Co-Pd-Ni compound Co3Pd5Ni2 in #156 / SevenNet-l3i5 (machine-learned potential) / E_form: 0.07 eV/atom
mercury zinc oxide (HgZnO2) in #156 / DFT (PBEsol) / volume: 14.3 Å³/atom
Ce3Al in P63/mmc / DFT (PBE) / density of electronic states g(E) within roughly 0.2 eV on either side of the Fermi level: 3.354 states/eV per atom / near-EF spin polarization: 32.39 % / largest on-site spin moment: 0.438 Bohr magnetons
PdHfO3 in R-3 / DFT (PBE) / E_form: -1.85 eV/atom
cobalt manganese sulfide (Co3Mn2S2) in #166 / DFT (PBEsol) / a-axis length: 5.024 Å / cell parameter along the c axis: 11.94 Å / mass density: 6.696 g cm⁻³ / mean NN distance: 2.214 Å / shortest Mn–X distance (X in the first shell): 2.432 Å / longest Mn–X distance (X = first-shell neighbor): 2.512 Å
1T-hafnium diselenide in #164, uniaxially strained by +0.8% along [11-20] / PET-MAD-S 1.6+D3(BJ) (machine-learned potential) / volume: 25.2 Å³/atom
potassium cobalt oxide (KCoO2) in #67, (110) in-plane biaxial strain of -2% / DFT (PBEsol) / total magnetic moment per atom: 0.00 Bohr magnetons per atom
La-Pb compound La2Pb in #194 / DFT (PBE) / second-order elastic constant C33: 77.93 GPa / second-order elastic constant C44: 19.73 GPa
tin silicide (Sn7Si9) in #160, (0001) in-plane biaxial strain of -3% / DFT (PBEsol) / calculated band gap Eg: 0.00 eV
rock-salt TiC in Fm-3m / revPBE / DOS at the Fermi level: 0.153 states/eV per atom / mean carrier speed at the Fermi energy: 5.708 10⁵ m/s
strontium ruthenium tin oxide (Sr2RuSnO6) in #87 / DFT (PBEsol) / density of electronic states g(E) within roughly 0.2 eV on either side of the Fermi level: 0.447 states/eV per atom / near-EF spin polarization: -99.09 % / largest on-site spin moment: 1.358 Bohr magnetons
tin platinum sulfide (SnPtS4) in #12, uniaxially strained by +3% along [001] / PBE+D3(BJ) / a-axis length: 12.91 Å / lattice parameter b: 3.587 Å / cell parameter along the c axis: 12.82 Å / mass density: 5.832 g cm⁻³ / mean NN distance: 2.459 Å / shortest Sn–X distance (X in the first shell): 2.571 Å
Ti3PtGe4 in Pm / DFT (PBE) / volume: 16.7 Å³/atom
B2 IrAl / DFT (PBEsol) / density of electronic states g(E) within roughly 0.2 eV on either side of the Fermi level: 0.230 states/eV per atom / Hill-averaged shear modulus GH: 98.54 GPa / polycrystalline Young's modulus (Hill): 261.0 GPa / second-order elastic constant C11: 326.3 GPa / second-order elastic constant C12: 208.0 GPa / second-order elastic constant C44: 138.7 GPa
gallium aluminum nitride (Ga3Al2N5) in #119 / HSE06+D3(BJ) / calculated band gap Eg: 3.58 eV; vs observed: Al0.4Ga0.6N (alloy, wurtzite, P63mc): band gap 4.22 eV (film, 295 K, optical transmission)
titanium niobium nitride (Ti4NbN5) in #166, uniaxially strained by -0.8% along [0001] / WC / calculated band gap Eg: 0.00 eV
cobalt nickel silicide (Co4NiSi10) in #12 / DFT (PBE) / shortest Ni–X distance (X in the first shell): 2.339 Å / longest Ni–X distance (X = first-shell neighbor): 2.359 Å
Sn4SSe5Te2 in #156, (0001) in-plane biaxial strain of +1% / PBE+D3 (remark: doubtful) / strain-induced change in total energy: 1.420 meV atom⁻¹
scandium aluminate in #161 / rigid-ion Morse (force field) / volume: 10.0 Å³/atom; vs observed: ScAlO3 (Pnma): volume 9.30 Å³/atom (293 K, diffraction)
Sn3Ge3Si2 in P3m1, at 6 GPa / DFT (PBEsol) / volume: 23.9 Å³/atom
manganese aluminum boride MAB phase, uniaxially strained by +2.4% along [100] / PW91 / total magnetic moment per atom: 0.11 Bohr magnetons per atom
barium tin titanium oxide (BaSnTi2O6) in #38 / DFT (PBEsol) / shear sound speed (polycrystalline): 2.924 km/s / ΘD (elastic): 410.1 K
In4Te2SeS in #156, P3m1 atomic arrangement with 12% mixed pairs / PBE0@PBE / calculated band gap Eg: 0.91 eV
titanium molybdenum nitride (TiMoN) in #119, (001) in-plane biaxial strain of +0.8% / r2SCAN meta-GGA / density of electronic states g(E) within roughly 0.2 eV on either side of the Fermi level: 0.492 states/eV per atom / strain-induced change in total energy: 2.050 meV atom⁻¹ / average in-plane stress (σxx + σyy)/2 (tensile > 0): 3.345 GPa